Q: What does PET-OMat-S (machine-learned potential) give for CSZr in #12 (+1% biaxial strain in the (001) plane)?
A: The strain energy is 2.146 meV/atom and the mean in-plane stress σ_∥ (positive = tensile) is 2.163 GPa.

Task: estimate the LDA result for MoReS₈W₂ in #156 (remark: doubtful: it includes the strain energy of another functional's geometry).
Answer: formation energy per atom -0.85 eV per atom

Q: What does revPBE give for Au2AlSn in P-6m2 (-2.25% uniaxial strain along [0001]) (remark: without LO-TO splitting)?
A: The highest Γ-point phonon frequency is 185 cm⁻¹.

Q: What does GFN1-xTB (tight binding) give for an isolated sheet of Mo₂SSe₃ (+2% uniaxial strain in its plane, at right angles to a shortest lattice vector)?
A: The strain energy is 2.888 meV/atom and the σ_2D (uniaxial, tensile positive) is 1.405 N/m.

Q: What does PBE give for CaCuNiP₂ in #119?
A: The DOS within ~0.2 eV of E_F is 0.255 states/eV per atom.

Task: estimate the PBE+U result for O₁₀Ta₃V in #99.
Answer: m_e* 0.39 m0

Q: What does PET-OMat-S (machine-learned potential) give for GaAlN2 in P3m1 (+2% biaxial strain in the (0001) plane)?
A: The strain energy is 11.55 meV/atom and the mean in-plane stress σ_∥ (positive = tensile) is 7.936 GPa.

Task: estimate the PBE result for AgLiO₆Ta₂ in #65 (at 12 GPa).
Answer: m_e* 0.40 m0

Q: What does AM05 give for AgFeH₆K₂ in #123?
A: The atomic volume is 11.8 Å³/atom.

Task: estimate the vdW-DF result for La2RuAlO6 in P4/mmm (remark: doubtful).
Answer: maximum local spin moment 0.306 μ_B

Task: estimate the MACE-MPA-0 (machine-learned potential) result for CoVO4 in Cmmm (+2% biaxial strain in the (100) plane).
Answer: atomic volume 10.6 Å³/atom

Task: estimate the PBEsol result for MnNi₃O₄ in #10 (+1% biaxial strain in the (001) plane).
Answer: cell parameter a 3.004 Å, b lattice parameter 5.930 Å, c 4.125 Å, density 6.668 g/cm3, avg. NN distance r_NN 2.062 Å and minimum distance from O to its nearest neighbors 2.062 Å

Task: estimate the PBE result for AgCu₇O₄ in #10 (-0.75% biaxial strain in the (010) plane).
Answer: calculated minimum direct energy gap 0.532 eV

Q: What does PBE+D3(BJ) give for antimony tritelluride (Sb₂Te₃) in #62 (+3% biaxial strain in the (100) plane) (remark: doubtful)?
A: The m_e* is 0.13 m0.

Q: What does PET-OMAD-S (machine-learned potential) give for cubic potassium hexabromostannate(IV) in #225?
A: The formation energy per atom is -1.30 eV per atom.
Measurements on K2SnBr6 (phase not stated) find a formation enthalpy of -1218 kJ/mol (298 K).

Task: estimate the PBE result for Co₆TaW in #187 (spins ferromagnetic).
Answer: atomic volume 11.8 Å³/atom

Task: estimate the PBEsol result for N₂NbTi in #156.
Answer: calculated E_gap 0.00 eV

Q: What does PBEsol give for AlAs₂In₃N₂ in #6?
A: The minimum distance from Al to its nearest neighbors is 1.881 Å and the longest Al–neighbour distance in the first coordination sphere is 2.024 Å.

Task: estimate the r²SCAN+SOC result for CdKSb in #129 (-0.75% uniaxial strain along [110]).
Answer: atomic volume 32.1 Å³/atom

Task: estimate the LAK result for NSiTi in #31 (remark: doubtful: it includes the strain energy of another functional's geometry).
Answer: formation energy per atom -0.41 eV per atom

Q: What does HSE06 give for F₂OSn₂ in #12?
A: The calculated E_gap is 3.28 eV.

Q: What does CHGNet 0.3.0+D3(BJ) (machine-learned potential) give for half-Heusler ScAuSn in F-43m?
A: The atomic volume is 22.0 Å³/atom.
Measurements on it find a volume of 22.04 Å³/atom (diffraction).

Q: What does GW (G0W0@PBE) give for OS₃Zn₄ in #8 (+2.4% biaxial strain in the (010) plane)?
A: The calculated minimum direct energy gap is 1.505 eV.

Q: What does PBEsol give for CaH₄Sr in #31?
A: The incompressibility is 44 GPa.